orthorhombic intermetallic BaNiPb2 (Cmcm) by HISS => theoretical band gap 0.0 eV
tetragonal intermetallic NbPt (P4/nmm) by r²SCAN => theoretical band gap 0.0 eV [experiment: NbPt (phase not stated): band gap 0 eV (a metal, no gap)]
Au2NiSn (R3m), +3.6% shear strain between [1-100] and [0001] by PBEsol+SOC => theoretical band gap 0.0 eV
trigonal SrGaSiH (P3m1), +2.4% (10-10) biaxial strain by evGW0@r2SCAN => theoretical band gap 1.0 eV
cubic V (vanadium) (Pm-3n) by PBEsol => theoretical band gap 0.0 eV [experiment: V (Im-3m): band gap 0 eV (a metal, no gap)]
Ti5Ni3 (P4/mmm), +1.2% biaxial strain in the (001) plane by PBEsol => theoretical band gap 0.0 eV
TaCo2Cu (Fm-3m) by HSE06 => theoretical band gap 0.0 eV
hexagonal strontium lithium phosphide SrLiP (P63/mmc) by PBEsol+SOC => theoretical band gap 1.2 eV
In7GaSe4S4 (P3m1), -0.75% uniaxial strain along [0001] by r2SCAN+D3(BJ) => theoretical band gap 0.9 eV
monoclinic rubidium potassium thallium iodide RbK2Tl3I6 (C2/m) by DD-r2SCANH => theoretical band gap 4.8 eV
β-quartz silica, -2.4% strain applied along the [0001] axis by GW (G0W0 from PBE) => theoretical band gap 8.8 eV [experiment: unstrained SiO2 (quartz, P3121): band gap 9.0 eV (approximate)]
orthorhombic beryllium silicon nitride, -1.5% (010) biaxial strain by TASK => theoretical band gap 6.6 eV
orthorhombic silver tin telluride Ag2SnTe3 (Cmc21) by HSE06 => theoretical band gap 0.6 eV [experiment: Ag2SnTe3 (phase not stated): band gap 0.08 eV (thermal gap, transport)]
rhombohedral intermetallic TaVCo3Cu (R3m) by LDA => theoretical band gap 0.0 eV
monoclinic PdCo3SiGe3 (Cm), -0.8% (100) biaxial strain by r²SCAN => theoretical band gap 0.0 eV
monoclinic C2H4N2S2 (P21/c), P = 3 GPa by evGW@r2SCAN => theoretical band gap 4.3 eV
cubic beryllium zinc selenide BeZn3Se4 (P-43m), +3% strain along [001], no Poisson relaxation by DD-r2SCANH => theoretical band gap 3.2 eV
tetragonal intermetallic Ta2Pt9Ni (P4/mmm) by HISS => theoretical band gap 0.0 eV
PTeSe3 (P21/m), at 6 GPa by PBEsol => theoretical band gap 0.0 eV
PbZn4S5 (I-4m2) by PBEsol => theoretical band gap 1.1 eV
monoclinic lanthanum yttrium antimonide LaY5Sb6 (C2/m) by HSE06 => theoretical band gap 0.0 eV
rhombohedral sodium manganese chloride Na2Mn3Cl8 (R-3m), ↑↑↓ by HSE06 => theoretical band gap 5.0 eV
RbLiCoSe2 (I-4m2) by HSE06 (remark: not the ground state; doubtful) => theoretical band gap 1.7 eV
orthorhombic intermetallic Au4CoGa (Cmmm) by PBEsol+DMFT => theoretical band gap 0.0 eV